DFT results

Task: estimate the r2SCAN result for V3NbS8 (C2/m, no. 12) (remark: doubtful).
Answer: mean atomic volume 17.6 Å^3/atom

Q: What does PBE+D3(BJ) give for SbB2As3 (P-6m2, no. 187) (under biaxial strain of +2% in the (0001) plane) (remark: doubtful: the k-mesh, or the interpolation on it, may be too coarse)?
A: The average nearest-neighbour interatomic distance is 2.229 Å, the shortest Sb–X distance (X in the first shell) is 2.632 Å and the largest Sb–ligand distance in the first coordination shell is 2.632 Å.

Task: estimate the SevenNet-0+D3(BJ) (machine-learned potential) result for HfZrSr2O6 (Pmm2, no. 25).
Answer: K_0 156 GPa

Q: What does PBE give for MgZnO2 (P3m1) (+1.6% uniaxial strain along [0001], other dimensions held)?
A: The hole conductivity effective mass (directional harmonic mean) is 0.967 m_e, the energy difference ΔE with respect to the unstrained lattice is 1.507 meV per atom and the axial stress under uniaxial loading (tensile positive) is 2.760 GPa.

Task: estimate the GW (G0W0@PBE) result for In3ScY2N6 (C2, no. 5).
Answer: calculated minimum direct band gap 1.829 eV

Q: What does PBEsol give for AuAgTe (Cmcm, no. 63)?
A: The lattice constant b is 8.593 Å, the lattice constant c is 7.760 Å, the ρ is 9.789 g cm⁻³ and the average nearest-neighbour interatomic distance is 2.693 Å.

Q: What does r2SCAN give for TaNaO3 (R3c, no. 161)?
A: The single-crystal elastic constant C44 is 66.54 GPa, the highest Gamma-point phonon wavenumber of the calculated cell is 953.7 cm-1, the isotropic Poisson ratio (VRH) is 0.264, the v_L (polycrystal) is 5.961 km s⁻¹, the transverse sound velocity v_t of the polycrystalline aggregate is 3.377 km s⁻¹ and the Θ_D (elastic) is 490.6 K.

Task: estimate the SevenNet-0 (machine-learned potential) result for MnTl2GeTe4 (I-42m, no. 121) (under biaxial strain of -2.4% in the (001) plane).
Answer: mean atomic volume 31.6 Å^3/atom
In the lab, unstrained MnTl2GeTe4 (I-42m) shows a volume of 30.70 Å³/atom (175 K, diffraction).